Computed values

When Cr4SiB4 (Immm) is calculated with DFT-PBE, the atomic volume is 8.7 Å3/atom.
We ran r2SCAN+rVV10 on Ba4Fe2S4I5 (I4/m) and found that its atomic volume is 32.4 Å3/atom. In the lab, it shows a volume of 32.34 Å³/atom (153 K, diffraction).
When Ag3GeO4 (P-43n) is calculated with DFT-r2SCAN, the atomic volume is 13.7 Å3/atom.
When Li2ZnSi (F-43m) is calculated with DFT-PBE, the atomic volume is 13.8 Å3/atom. Experimentally, Li2ZnSi (P-3m1) has a volume of 16.06 Å³/atom (diffraction).
We ran DFT-r2SCAN on HoAu3 (Pmmn) and found that its atomic volume is 19.6 Å3/atom.
We ran DFT-r2SCAN on K2FeO3F (P-3m1) and found that its atomic volume is 17.6 Å3/atom.
We ran DFT-r2SCAN on CsRh3SnS2 (R-3m) and found that its atomic volume is 26.0 Å3/atom.
When LuSF (P-3m1) is calculated with DFT-PBE, the atomic volume is 18.8 Å3/atom. In experiments on LuSF (R-3m), the volume is 18.72 Å³/atom (diffraction).